Q: What does r²SCAN+D3(BJ) give for TiSe₂ (titanium diselenide) in No. 166?
A: The computed band gap Eg is 0.0 eV.
In experiments on TiSe2 (1T, normal (undistorted) phase, P-3m1), the band gap is 0.08 eV (single crystal, ARPES).

Task: estimate the rev-vdW-DF2 result for AsFBr₂ in No. 8 (remark: without LO-TO splitting).
Answer: highest Γ-point phonon frequency 510 1/cm

Task: estimate the HSE06+D3(BJ) result for SbAs₇O₁₂ in No. 1.
Answer: computed band gap Eg 3.8 eV

Q: What does HSE06 hybrid DFT give for Cu₂InBi in No. 99 (lattice fixed to that of Ni₂InBi)?
A: The computed band gap Eg is 0.0 eV.

Q: What does r2SCAN meta-GGA give for CaCu3Si2 in P6/mmm?
A: The unit-cell parameter a is 5.277 angstrom, the unit-cell parameter c is 3.741 angstrom, the D_calc is 5.281 g/cc, the average distance from each atom to its closest neighbor is 2.518 angstrom and the closest interatomic contact involving copper is 2.412 angstrom.

Q: What does HSE06+D3 give for Te₂PtS₆ in No. 12?
A: The computed Eg (direct) is 1.538 eV.

Task: estimate the rev-vdW-DF2 result for ScIn₂S₄ in No. 166.
Answer: average volume per atom 24 Å^3/atom

Q: What does HSE06 hybrid DFT give for LaRu2SiP in I4mm?
A: The average DOS within approximately ±0.2 eV of the Fermi level is 0.313 states/eV per atom.

Task: estimate the PBEsol+DMFT result for IrCo₂RuSi₄ in No. 47.
Answer: largest paramagnetic-state d-shell local moment at long times 0.133 μB, largest instantaneous d-electron local moment 1.391 μB and ratio of the quasiparticle effective mass to the band mass 1.196

Task: estimate the optB88-vdW result for Sr₂Ti₂Sb₂OF₂ in No. 139.
Answer: average volume per atom 20 Å^3/atom

Task: estimate the r²SCAN+rVV10 result for CSe2 in Pa-3 (at 1.5 GPa).
Answer: lowest zone-center optical phonon frequency (negative if imaginary) 34.40 1/cm

Task: estimate the r2SCAN meta-GGA result for Sn5CdTe6 in C2/m (+3% uniaxial strain along [010]).
Answer: longest Te bond length in the first coordination shell 3.231 angstrom and mean transverse strain ε_trans -0.917 %

Q: What does HISS give for TaV₂Rh₃Ni₆ in No. 12 ((100) in-plane biaxial strain of +3%)?
A: The computed band gap Eg is 0.0 eV.

Q: What does r2SCAN meta-GGA give for RuRh in No. 164 (+3% axial strain in the [112̄0] direction)?
A: The mean transverse strain ε_trans is -0.765 %.

Task: estimate the r2SCAN meta-GGA result for SnSi7C2Ge6 in R3m (-0.8% biaxial strain in the (0001) plane).
Answer: average volume per atom 19 Å^3/atom

Q: What does DFT (PBEsol) give for Mg2Si2SbPAs2 in P1?
A: The formation enthalpy is -0.2 eV atom⁻¹.

Q: What does PBEsol+D3(BJ) give for C34H16 in P21/c?
A: The electron effective mass m* is 1.46 m_e.

Q: What does DFT (PBEsol) give for Mn₂Ni₄PtPd in No. 47?
A: The average DOS within approximately ±0.2 eV of the Fermi level is 1.028 states/eV per atom, the spin polarisation in the vicinity of the Fermi level is 13.84 % and the largest local spin magnetic moment μ_spin is 3.341 μB.

Q: What does HSE06 hybrid DFT give for cubic antiperovskite Ca3GeO in Pm-3m (+3% biaxial strain in the (001) plane) (remark: doubtful)?
A: The median of the optical transition energies is 3.413 eV.

Q: What does HSE06 hybrid DFT give for TiB in Pnma (+1.5% uniaxial strain along [100])?
A: The average volume per atom is 11 Å^3/atom.
When unstrained TiB (Pnma) is measured, the volume is 10.67 Å³/atom (diffraction).

Task: estimate the HSE06 hybrid DFT result for Hf₄Ru₅In in No. 123.
Answer: bulk modulus K 207 GPa

Q: What does DFT (PBEsol) give for Cs₃NbO₄ in No. 44 ((001) in-plane biaxial strain of +1.5%)?
A: The electron effective mass m* is 0.53 m_e.

Task: estimate the N12-SX result for C₄H₅Cl₃O₃ in No. 2 (at a pressure of 6 GPa).
Answer: computed band gap Eg 6.0 eV

Q: What does PBEsol+DMFT give for Ru₂As₃P in No. 6?
A: The largest paramagnetic-state d-shell local moment at long times is 0.037 μB and the largest instantaneous d-electron local moment is 1.420 μB.